Simulation summary

DFT (r2SCAN) predicts that tetragonal CuCrTeO6 (space group P42nm, No. 102) has a net magnetic moment of 0.1 μB per atom.
r²SCAN+U gives Sr3Fe2RuO9 (space group P-3m1) a net magnetic moment of 0.4 μB per atom.
r²SCAN+U predicts that monoclinic BaCr(PO4)2 (space group C2/m, No. 12) has a net magnetic moment of 0.2 μB per atom.
r²SCAN+U gives rhombohedral BaNi4O8 (space group R-3m, No. 166) a net magnetic moment of 0.0 μB per atom.
r²SCAN+U gives orthorhombic Sr2YFe2AlO7 (space group Ima2, No. 46) a net magnetic moment of 0.0 μB per atom.
r²SCAN+U gives triclinic Cr8O21 (space group P-1, No. 2) a net magnetic moment of 0.0 μB per atom.
r²SCAN+U predicts that monoclinic Sr2V3O8 (space group C2/m, No. 12) has a net magnetic moment of 0.2 μB per atom.
r²SCAN+U gives perovskite gadolinium nickelate (space group Pnma, No. 62) a net magnetic moment of 1.6 μB per atom. Experimentally, it has a saturation moment per atom of 1.5 μB (powder, in a saturating field, 2 K, magnetization to 14 T).
DFT (r2SCAN) predicts that AgMnCr4S8 (space group F-43m) has a net magnetic moment of 1.1 μB per atom.
r²SCAN+U predicts that rhombohedral ordered Hf0.5Ti0.5F3 (space group R-3m, No. 166) has a net magnetic moment of 0.0 μB per atom.
r²SCAN+U predicts that rhombohedral PbFe3(PO4)(SO4)(OH)6 (space group R3m, No. 160) has a net magnetic moment of 0.0 μB per atom.
DFT (r2SCAN) predicts that monoclinic Sr4Ru4O11 (space group Pm, No. 6) has a net magnetic moment of 0.4 μB per atom.
r²SCAN+rVV10 predicts that rhombohedral RbGdSe2 (space group R-3m, No. 166) has a net magnetic moment of 0.0 μB per atom.
r²SCAN+U predicts that KFe2Mo2O10H3 (space group C2/m) has a net magnetic moment of 0.0 μB per atom.
r²SCAN+rVV10 gives USbSe (space group P4/nmm) a net magnetic moment of 0.9 μB per atom. Measurements on USbSe (P4/nmm) find a saturation moment per atom of 0.56 μB (5 K, spontaneous moment from easy-axis magnetisation).
DFT (r2SCAN) predicts that monoclinic Cu2WO5 (space group C2/m, No. 12) has a net magnetic moment of 0.0 μB per atom.